Calculated properties

[DFT-PBEsol] ZrO2 in P42/nmc: cell volume per atom = 11.1 Å^3/atom; vs experiment: volume = 11.16 Å³/atom (diffraction)
[DFT-PBEsol] Cs2LiTlCl6 in Fm-3m: calculated bandgap energy = 1.66 eV
[r2SCAN+SOC] Nb4ZnC2P in P-6m2, no. 187: ΔE_f = -0.70 eV/atom
[rev-vdW-DF2] LiCuSc2Se4 in I-42m: cell volume per atom = 25.3 Å^3/atom